Crystal  Symmetry  Case  experiment  Method  Result
BiAuSr2  P4/mmm, tetragonal  -  -  rev-vdW-DF2  electronic density of states near the Fermi level (within about 0.4 eV) 0.340 states/eV per atom
Pd2Si (palladium silicide)  P31m, trigonal  W substituting for Pd (4-fold site), 1-in-18 replacement  -  hybrid DFT (HSE06)  electronic density of states near the Fermi level (within about 0.4 eV) 0.263 states/eV per atom
Ga2Ag3Sr  P6/mmm, hexagonal  Sn substituting for Ga, 1-in-12 replacement  -  r2SCAN+SOC  electronic density of states near the Fermi level (within about 0.4 eV) 0.431 states/eV per atom
Ga2Co3Ge2  Immm, orthorhombic  -  -  N12  electronic density of states near the Fermi level (within about 0.4 eV) 0.581 states/eV per atom
Co2Pt3Ni  P4/mmm  Au substituting for Ni, 25% Au  -  DFT (r2SCAN)  electronic density of states near the Fermi level (within about 0.4 eV) 0.876 states/eV per atom; electron spin polarization in an energy window around EF -59.55 %; net spin magnetic moment per cell 23 μB; max. atomic spin moment ms 2.149 μB
Sn4Zn4Ca2SrBa  C2/m, monoclinic  -  -  vdW-DF3-opt1  electronic density of states near the Fermi level (within about 0.4 eV) 0.256 states/eV per atom; formation energy referenced to the P-3m1 phases of BaCaZn2Sn2 and SrCaZn2Sn2 3.550 meV atom⁻¹
AuRhNb6  Pm-3, cubic  neutral Nb-on-Rh antisite defect, 32-atom supercell  -  r2SCAN+D3(BJ)  electronic density of states near the Fermi level (within about 0.4 eV) 0.874 states/eV per atom
Al2Cu2Pt  P3m1, trigonal  -  -  DFT (r2SCAN)  electronic density of states near the Fermi level (within about 0.4 eV) 0.317 states/eV per atom
La2Mg5Ca  C2/m, monoclinic  neutral vacant La site, 32-atom supercell  -  DFT-PBEsol  electronic density of states near the Fermi level (within about 0.4 eV) 0.869 states/eV per atom
Zr3Hf4N8  C2/m, monoclinic  W substituting for Zr (site 2 of 2), 1-in-6 replacement  -  DFT (r2SCAN)  electronic density of states near the Fermi level (within about 0.4 eV) 0.237 states/eV per atom
W4C3  R-3m, rhombohedral  -  -  hybrid DFT (HSE06)  electronic density of states near the Fermi level (within about 0.4 eV) 0.388 states/eV per atom
WC-type niobium mononitride  -  Cr substituting for Nb, 1-in-18 replacement  -  DFT (r2SCAN)  electronic density of states near the Fermi level (within about 0.4 eV) 0.114 states/eV per atom
Ga7PdY2  P-4m2, tetragonal  -  -  DFT-PBEsol  electronic density of states near the Fermi level (within about 0.4 eV) 0.309 states/eV per atom
ScCo4Zn  F-43m  -  -  DFT-PBEsol  electronic density of states near the Fermi level (within about 0.4 eV) 1.157 states/eV per atom; electron spin polarization in an energy window around EF -54.73 %; max. atomic spin moment ms 1.202 μB
AlAuCa  P31m, trigonal  neutral Au-on-Ca antisite defect, 27-atom supercell  -  vdW-DF3-opt1  electronic density of states near the Fermi level (within about 0.4 eV) 0.513 states/eV per atom
SrRuO3 (SRO)  Imma, orthorhombic  -  SrRuO3 (Pnma): ordered moment 1.4 μB (for Ru, neutron powder diffraction)  DFT (r2SCAN)  electronic density of states near the Fermi level (within about 0.4 eV) 0.292 states/eV per atom; electron spin polarization in an energy window around EF -85.18 %; max. atomic spin moment ms 1.427 μB
MgCoNi2N  P2/m  C substituting for N, 1 in 6  -  DFT-PBEsol  electronic density of states near the Fermi level (within about 0.4 eV) 0.687 states/eV per atom; electron spin polarization in an energy window around EF -10.55 %; net spin magnetic moment per cell 7.286 μB; max. atomic spin moment ms 0.985 μB
Al2GaRu3  Cmmm, orthorhombic  neutral vacant Ga site, 24-atom supercell  -  DFT (r2SCAN)  electronic density of states near the Fermi level (within about 0.4 eV) 0.895 states/eV per atom
Sn3GeS4Se2Te2  Cm, monoclinic  -  -  DFT (LDA)  electronic density of states near the Fermi level (within about 0.4 eV) 0.146 states/eV per atom
Ba7Al13  P-3m1  In substituting for Al (11-fold site), 1 in 26  -  hybrid DFT (HSE06)  electronic density of states near the Fermi level (within about 0.4 eV) 0.378 states/eV per atom
AlRh2Ti  I4/mmm, tetragonal  neutral vacant Rh site, 32-atom supercell  -  HSE12s  electronic density of states near the Fermi level (within about 0.4 eV) 0.248 states/eV per atom
Pt3Y8PSe4  R-3m, rhombohedral  Co substituting for Pt, 1-in-6 replacement  -  DFT (r2SCAN)  electronic density of states near the Fermi level (within about 0.4 eV) 0.616 states/eV per atom
Ca2Cu4ZnGe3  P-4m2  neutral Zn-on-Cu antisite (site 2 of 3), 30-atom cell  -  DFT (LDA)  electronic density of states near the Fermi level (within about 0.4 eV) 0.388 states/eV per atom
NbTi4HfN6  Pm, monoclinic  Pb substituting for Ti (site 4 of 4), 1-in-8 replacement  -  HSE03  electronic density of states near the Fermi level (within about 0.4 eV) 0.281 states/eV per atom
NiPt3Ca2Ge4  P-4m2, tetragonal  -  -  DFT (r2SCAN)  electronic density of states near the Fermi level (within about 0.4 eV) 0.467 states/eV per atom
Al2IrLa  R3m, rhombohedral  In substituting for Al (site 2 of 2), 1-in-16 replacement  -  DFT (LDA)  electronic density of states near the Fermi level (within about 0.4 eV) 0.700 states/eV per atom
Nb2TiSnS8  C2, monoclinic  Li substituting for Sn, 1-in-4 replacement  -  r2SCAN+D3(BJ)  electronic density of states near the Fermi level (within about 0.4 eV) 0.301 states/eV per atom
RuWNbTi  Pmmm, orthorhombic  neutral vacant W site, 32-atom supercell  -  hybrid DFT (HSE06)  electronic density of states near the Fermi level (within about 0.4 eV) 0.535 states/eV per atom
rock-salt ZrN  Fm-3m  Y substituting for Zr, 1 in 16  -  r2SCAN+D3(BJ)-ATM  electronic density of states near the Fermi level (within about 0.4 eV) 0.307 states/eV per atom
MoW5N6  P3m1, trigonal  Nb substituting for W (site 5 of 5), 1-in-20 replacement  -  DFT (r2SCAN)  electronic density of states near the Fermi level (within about 0.4 eV) 0.644 states/eV per atom
Pd14MnW  P4/mmm, tetragonal  neutral W-on-Pd antisite defect (site 4 of 5), 32-atom supercell  -  DFT-PBEsol  electronic density of states near the Fermi level (within about 0.4 eV) 0.921 states/eV per atom; electron spin polarization in an energy window around EF 2.32 %; net spin magnetic moment per cell 7.503 μB; max. atomic spin moment ms 3.652 μB
In4AsSb3  P3m1  neutral In vacancy (site 1 of 4), 32-atom cell  -  hybrid DFT (HSE06)  electronic density of states near the Fermi level (within about 0.4 eV) 0.285 states/eV per atom